DFT results

formula  space group  method  result  expt.
NaLiScMnSe4  P2/m, #10  M06-SX  theoretical band gap 0.0 eV  -
gray tin (Sn)  -  PBEsol  volume 35 Å³ per atom  volume = 34.19 Å³/atom (diffraction)
TiNiSn  P6_3/mmc, #194  PET-OMat-S (machine-learned potential)  volume 16 Å³ per atom  TiNiSn (F-43m): volume = 17.47 Å³/atom (diffraction)
AgBa2TlI6  R3, #146  HSE06  theoretical band gap 3.6 eV  -